First-principles data

According to r2SCAN meta-GGA, trigonal GaSiO₃ (P-31m) (temperature: 300, grain: 50) has a c-axis phonon thermal conductivity κph at T = 300 K (Boltzmann transport equation, r²SCAN meta-GGA) of 29.66 W/(m·K). At the r2SCAN meta-GGA level, monoclinic Zn₂SnSiN₄ (Pc) (temperature: 300) shows a c-axis phonon thermal conductivity κph at T = 300 K (Boltzmann transport equation, r²SCAN meta-GGA) of 38.03 W/(m·K). At the r2SCAN meta-GGA level, tetragonal ZrSiO₄ (I4₁/amd) (temperature: 300) shows a c-axis phonon thermal conductivity κph at T = 300 K (Boltzmann transport equation, r²SCAN meta-GGA) of 24.15 W/(m·K) and a r2SCAN isotope effect P = (κ_pure − κ_nat)/κ_nat on the lattice thermal conductivity at 300 K of 1.95 %. In the lab, it shows a thermal conductivity of 4.05 W/(m K) (zircon, single crystal, along c, 311 K, natural mineral, high vacuum apparatus). At the r2SCAN meta-GGA level, ZrIrSb (F-43m) (temperature: 300) shows a c-axis phonon thermal conductivity κph at T = 300 K (Boltzmann transport equation, r²SCAN meta-GGA) of 19.48 W/(m·K). In the lab, ZrIrSb (F-43m) shows a thermal conductivity of 9.5 W/(m K) (polycrystal, 97% dense, 300 K, laser flash). At the r2SCAN meta-GGA level, tetragonal DyPaO₄ (I4₁/amd) (temperature: 300) shows a c-axis phonon thermal conductivity κph at T = 300 K (Boltzmann transport equation, r²SCAN meta-GGA) of 10.07 W/(m·K). According to r²SCAN+rVV10, triclinic Cu₂ZnSiTe₂S₂ (P1) (temperature: 300) has a c-axis phonon thermal conductivity κph at T = 300 K (Boltzmann transport equation, r²SCAN meta-GGA) of 6.18 W/(m·K) and a gain in phonon thermal conductivity at 300 K on removing isotope scattering (r2SCAN with a dispersion correction) of 1.92 %. At the r2SCAN meta-GGA level, monoclinic Ag₂MgGeO₄ (Pc) (temperature: 300) shows a c-axis phonon thermal conductivity κph at T = 300 K (Boltzmann transport equation, r²SCAN meta-GGA) of 0.78 W/(m·K). According to r²SCAN+rVV10, monoclinic CuZnGaSe₃ (Cm) (temperature: 300) has a c-axis phonon thermal conductivity κph at T = 300 K (Boltzmann transport equation, r²SCAN meta-GGA) of 8.54 W/(m·K). At the r²SCAN+rVV10 level, orthorhombic Cd₃BeS₄ (Pmn2₁) (temperature: 300) shows a c-axis phonon thermal conductivity κph at T = 300 K (Boltzmann transport equation, r²SCAN meta-GGA) of 5.52 W/(m·K). According to r2SCAN meta-GGA, tetragonal Zn₂SiTe₄ (I-4) (temperature: 300) has a c-axis phonon thermal conductivity κph at T = 300 K (Boltzmann transport equation, r²SCAN meta-GGA) of 4.15 W/(m·K). At the r²SCAN+rVV10 level, tetragonal CdGa₄As₄S (I-4) (temperature: 300) shows a c-axis phonon thermal conductivity κph at T = 300 K (Boltzmann transport equation, r²SCAN meta-GGA) of 6.73 W/(m·K). According to r²SCAN+rVV10, ilmenite-type MgGeO₃ (R-3) (temperature: 300, grain: 20) has a c-axis phonon thermal conductivity κph at T = 300 K (Boltzmann transport equation, r²SCAN meta-GGA) of 15.64 W/(m·K). At the r²SCAN+rVV10 level, trigonal YCuTe₂ (P3m1) (temperature: 300) shows a c-axis phonon thermal conductivity κph at T = 300 K (Boltzmann transport equation, r²SCAN meta-GGA) of 3.33 W/(m·K). According to r2SCAN meta-GGA, monoclinic Sc₂SnTe₄ (C2/m) (temperature: 300, grain: 50) has a c-axis phonon thermal conductivity κph at T = 300 K (Boltzmann transport equation, r²SCAN meta-GGA) of 1.49 W/(m·K) and a r2SCAN lattice thermal conductivity for 50 nm grains normalized to the bulk value at 300 K of 67.3 %. At the r2SCAN meta-GGA level, tetragonal MgZn₄Se₅ (I-4) (temperature: 300, grain: 20) shows a c-axis phonon thermal conductivity κph at T = 300 K (Boltzmann transport equation, r²SCAN meta-GGA) of 12.21 W/(m·K). According to r2SCAN meta-GGA, CuAlTeS (I212121) (temperature: 300) has a c-axis phonon thermal conductivity κph at T = 300 K (Boltzmann transport equation, r²SCAN meta-GGA) of 4.10 W/(m·K).